Q: What does r2SCAN give for Hf2Mo3Si (P63/mmc)?
A: The lattice constant a is 5.260 Å and the lattice constant c is 8.596 Å.

Q: What does r2SCAN give for CsFeCl4 (Pnma)?
A: The lattice constant a is 11.79 Å, the lattice constant b is 7.087 Å and the lattice constant c is 9.588 Å.
In the lab, it shows a = 11.71, b = 7.145, c = 9.423 Å (diffraction, on the paper's own axes).

Task: estimate the r2SCAN result for Zr2TiNb3N6 (P3m1).
Answer: lattice constant a 3.032 Å and lattice constant c 16.45 Å

Task: estimate the r2SCAN result for a Ti dopant on a Cu site (Ti_Cu) in L11 PtCu (1/16 substitution).
Answer: lattice constant a 2.730 Å, lattice constant c 12.75 Å, mean distance from the doped site to its 12 nearest neighbours 2.706 Å and change in volume per atom 0.759 %